First-principles data

Calculations on B20 CrSi (-1.5% (111) biaxial strain) with PBEsol yield a N(E) within ~0.2 eV of EF of 1.027 states/eV per atom, a ΔE vs. the undeformed cell of 7.775 meV atom⁻¹ and an average in-plane stress (tensile positive) of -7.151 GPa.
With TM, we obtain for ZrTaSnS₆ (space group Cm, No. 8) (+1% (001) biaxial strain) a N(E) within ~0.2 eV of EF of 0.273 states/eV per atom.
With HSE06, we obtain for Co₃Cu₇ (space group Cm, No. 8) a N(E) within ~0.2 eV of EF of 0.280 states/eV per atom, a spin polarisation of the electronic states near the Fermi level of -14.65 % and a maximum site-projected spin moment of 2.111 Bohr magnetons.
Calculations on Hf3Zr3GeSi2 (space group P-62m) (+1% biaxial strain in the (11-20) plane) with r2SCAN yield a N(E) within ~0.2 eV of EF of 0.508 states/eV per atom, a ΔE vs. the undeformed cell of 3.085 meV atom⁻¹ and an average in-plane stress (tensile positive) of 2.366 GPa.
Calculations on La₂MnRu₃As₄ (space group P-4m2, No. 115) (keeping the La₂MnCo₃As₄ lattice) with PBEsol yield a N(E) within ~0.2 eV of EF of 0.781 states/eV per atom, a spin polarisation of the electronic states near the Fermi level of -21.51 % and a maximum site-projected spin moment of 2.020 Bohr magnetons.
Calculations on L12 FePt₃ with r2SCAN (remark: not the ground state) yield a N(E) within ~0.2 eV of EF of 0.753 states/eV per atom, a Fermi-surface average of vF of 4.193 10⁵ m/s, a spin polarisation of the electronic states near the Fermi level of -26.23 % and a maximum site-projected spin moment of 3.512 Bohr magnetons. Measurements on it find an ordered moment of 3.3 μB (Cu3Au type, for Fe, atomically ordered, neutron diffraction).
With r2SCAN, we obtain for MnCo₃ (space group P6₃/mmc, No. 194) ((0001) in-plane biaxial strain of +2%, no out-of-plane cell relaxation) a N(E) within ~0.2 eV of EF of 0.952 states/eV per atom, a spin polarisation of the electronic states near the Fermi level of -69.83 % and a maximum site-projected spin moment of 3.558 Bohr magnetons. Experimentally, unstrained Co0.75Mn0.25 (alloy, Fm-3m) has an ordered moment of 0.6 μB (for Co, average moment).
Calculations on CuPtO₃ (space group Cmmm, No. 65) with LDA yield a N(E) within ~0.2 eV of EF of 0.501 states/eV per atom.
Calculations on Ru₂NiPdSi₂ (space group P4/mmm, No. 123) with rMS-RPBEl yield a N(E) within ~0.2 eV of EF of 0.792 states/eV per atom.
With HSE06, we obtain for ordered Mo₀.₅W₀.₅Ir₂In (space group P4/mmm, No. 123) a N(E) within ~0.2 eV of EF of 0.337 states/eV per atom.
Calculations on NiO₂ (space group I4₁/amd, No. 141) with HSE06 yield a N(E) within ~0.2 eV of EF of 0.102 states/eV per atom.
Calculations on Mn2SeTe (space group Pmmn) with WC (remark: not the ground state) yield a N(E) within ~0.2 eV of EF of 0.545 states/eV per atom, a spin polarisation of the electronic states near the Fermi level of -12.10 % and a maximum site-projected spin moment of 4.146 Bohr magnetons.
With optB88-vdW, we obtain for TaMo3Rh2Co2 (space group Fmm2) a N(E) within ~0.2 eV of EF of 0.787 states/eV per atom.
Calculations on Ta₂Cr₃Ru (space group R-3m, No. 166) with HSE06 yield a N(E) within ~0.2 eV of EF of 0.717 states/eV per atom.
Calculations on MoRhCo (space group P21/m) with HSE06 yield a N(E) within ~0.2 eV of EF of 0.608 states/eV per atom.
Calculations on Ag₂CuAlSe₄ (space group I-4, No. 82) ([001] axis strained uniaxially by +1.2%) with PBEsol yield a N(E) within ~0.2 eV of EF of 0.717 states/eV per atom, a ΔE vs. the undeformed cell of 0.175 meV atom⁻¹ and a σ (uniaxial, tension positive) of 0.257 GPa.
Calculations on Hf₆CoSe₂ (space group P-62m, No. 189) ([1-100] axis strained uniaxially by +1.6%) with r2SCAN+rVV10 yield a N(E) within ~0.2 eV of EF of 0.477 states/eV per atom, a ΔE vs. the undeformed cell of 2.352 meV atom⁻¹ and a σ (uniaxial, tension positive) of 2.669 GPa.
With LDA, we obtain for SrGe₂P₂ (space group R-3m, No. 166) a N(E) within ~0.2 eV of EF of 0.061 states/eV per atom.
With PBEsol, we obtain for Sc₄S (space group Cmce, No. 64) a N(E) within ~0.2 eV of EF of 1.402 states/eV per atom.
Calculations on BaPt₂Si (space group Pmmn, No. 59) with optPBE-vdW yield a N(E) within ~0.2 eV of EF of 0.388 states/eV per atom.
With HSE06, we obtain for Ti₃SiC₄ (space group P-6m2, No. 187) a N(E) within ~0.2 eV of EF of 0.094 states/eV per atom.
Calculations on NbAlF₃ (space group Pm-3m, No. 221) (keeping the NbGaF₃ lattice) with LDA yield a N(E) within ~0.2 eV of EF of 1.114 states/eV per atom.
With r2SCAN+D3(BJ)-ATM, we obtain for γ-TiCu (space group P4/nmm) (+1.5% shear strain between [001] and [100]) a N(E) within ~0.2 eV of EF of 0.575 states/eV per atom, a Fermi-surface average of vF of 3.913 10⁵ m/s, a ΔE vs. the undeformed cell of 0.876 meV atom⁻¹ and a shearing stress of 1.363 GPa.
With r2SCAN, we obtain for Zr₂NiGa (space group P4/mmm, No. 123) a N(E) within ~0.2 eV of EF of 0.871 states/eV per atom and a Fermi-surface average of vF of 3.020 10⁵ m/s.
Calculations on Nb4SiC5 (space group R3m) (on the lattice of Ge4SiC5) with optB88-vdW yield a N(E) within ~0.2 eV of EF of 0.591 states/eV per atom.
With PBEsol, we obtain for ScHfIn₄ (space group F-43m, No. 216) a N(E) within ~0.2 eV of EF of 0.489 states/eV per atom, a Voigt–Reuss–Hill shear modulus of 42.13 GPa, an aggregate Young's modulus Y (VRH) of 108.0 GPa, an elastic constant C11 of 140.9 GPa, an elastic constant C12 of 53.62 GPa and an elastic constant C44 of 41.13 GPa.
Calculations on CaAg₆Ge₂ (space group P4/mmm, No. 123) (keeping the CaAg₆Sn₂ lattice) with HSEsol+SOC yield a N(E) within ~0.2 eV of EF of 0.229 states/eV per atom.
With r2SCAN, we obtain for TaTi2Se4Te2 (space group P3m1) (+2% biaxial strain in the (0001) plane) (remark: doubtful: the average over energy may be far from the value at the Fermi level itself, and can even change the other way) a N(E) within ~0.2 eV of EF of 0.752 states/eV per atom.
With PBEsol, we obtain for LiS₈ (space group Cm, No. 8) (under 1.5 GPa) a N(E) within ~0.2 eV of EF of 0.195 states/eV per atom.
With PBEsol, we obtain for Mn2Co3NiAu2N (space group Fmm2) (-2.25% biaxial strain in the (001) plane, other dimensions held) a N(E) within ~0.2 eV of EF of 0.714 states/eV per atom, a spin polarisation of the electronic states near the Fermi level of -21.16 %, a maximum site-projected spin moment of 2.570 Bohr magnetons, a ΔE vs. the undeformed cell of 18.34 meV atom⁻¹ and an average in-plane stress (tensile positive) of -11.97 GPa.
Calculations on NbV₅ (space group P-3m1, No. 164) ([0001] axis strained uniaxially by +2%) with HLE17 yield a N(E) within ~0.2 eV of EF of 1.974 states/eV per atom.
Calculations on TiAlMo₅ (space group Fmm2, No. 42) (under 3 GPa) with LDA yield a N(E) within ~0.2 eV of EF of 0.706 states/eV per atom.